1. zinc blende GaAs (space group F-43m, No. 216), +1.5% [110]/[001] shear strain: GW (G0W0 from PBE) calculated band gap 0.79 eV; vs experimental value: unstrained GaAs (F-43m): band gap 1.4 eV (300 K)
2. Al3PSb2 (space group P3m1), on the lattice of Al3PAs2: DFT-PBEsol calculated band gap 0.00 eV
3. half-Heusler ScNiSb (space group F-43m, No. 216): AM05 calculated band gap 0.32 eV; vs experimental value: band gap 0.38 eV (Arrhenius fit of resistivity)
4. rock-salt SnAs (space group Fm-3m): AM05 calculated band gap 0.00 eV
5. lonsdaleite Si, uniaxial strain ∥ [11-20]: +0.8%: hybrid DFT (HSE06) calculated band gap 0.85 eV; vs experimental value: unstrained Si (4-layer polytype, P63/mmc): band gap 1.2 eV (optical transmission)
6. CaIn2 (space group P6_3/mmc, No. 194): DFT-PBE calculated band gap 0.00 eV
7. KLuS2 (space group R-3m, No. 166): HSE06@PBE calculated band gap 3.32 eV; vs experimental value: optical gap 4.03 eV (at room temperature, by photoluminescence excitation, on Eu-doped single-crystalline platelets)
8. 3C-SiC (space group F-43m), -2% uniaxial strain along [110]: GW (G0W0 from PBE) calculated band gap 2.00 eV; vs experimental value: unstrained SiC (3C, F-43m): band gap 2.36 eV (298 K)
9. ScInN2 (space group P-4m2, No. 115): GW (G0W0 from PBE) calculated band gap 2.10 eV
10. AlBAs2 (space group P-4m2, No. 115): GLLB-SC calculated band gap 1.09 eV
11. ScPbS2 (space group P4/mmm, No. 123): DFT (LDA) calculated band gap 0.00 eV
12. PtS (space group P42/mmc), at 6 GPa: HSEsol calculated band gap 1.52 eV; vs experimental value: PtS (P42/mmc) at ambient pressure: optical gap 0.8 eV (300 K, direct)
13. TiB2 (space group P6/mmm, No. 191), same cell size and shape as VB2: DFT (r2SCAN) calculated band gap 0.00 eV; vs experimental value: unstrained TiB2 (P6/mmm): band gap 0 eV (a metal, no gap)
14. Na2HgO2 (space group I4/mmm, No. 139), (001) biaxial strain, ε = -3%: HSE06@PBE calculated band gap 3.00 eV
15. InGaN2 (space group R-3m, No. 166): HSE06@PBE calculated band gap 1.57 eV; vs experimental value: In0.5Ga0.5N (alloy, wurtzite, P63mc): band gap 1.75 eV (film, 295 K, optical absorption)
16. wurtzite ZnS (space group P6_3mc, No. 186), ε_biax = +3% in the (0001) plane, all other strains zero: hybrid DFT (HSE06) calculated band gap 3.28 eV; vs experimental value: unstrained ZnS (2H, P63mc): band gap 3.91 eV (2 K, gap at Gamma)
17. Al2PAs (space group P3m1, No. 156), (11-20) biaxial strain, ε = +1.2%: hybrid DFT (HSE06) calculated band gap 2.29 eV
18. Ti2CN (space group P4/nmm, No. 129), m/n superlattice, m = 2, n = 2: DFT (r2SCAN) calculated band gap 0.00 eV
19. cubic BN: BLYP calculated band gap 4.84 eV; vs experimental value: band gap 6.4 eV (zincblende, 300 K, indirect)
20. Sn2GeSi (space group P-4m2, No. 115), ε_biax = +3.6% in the (001) plane, all other strains zero: DFT-PBE calculated band gap 0.00 eV
21. Sr2Pb (space group Pnma, No. 62): DFT-PBEsol calculated band gap 0.00 eV
22. rock salt CaS, (001) biaxial strain, ε = +2.4%: HSE06@PBE calculated band gap 3.58 eV; vs experimental value: unstrained CaS (Fm-3m): band gap 4.41 eV
23. zinc blende BAs: DFT-PBEsol calculated band gap 1.08 eV; vs experimental value: band gap 1.82 eV (zincblende)
24. CaC2-I (space group I4/mmm, No. 139), uniaxially strained by +3% along [110], zero transverse strain: PBE0@PBE calculated band gap 3.49 eV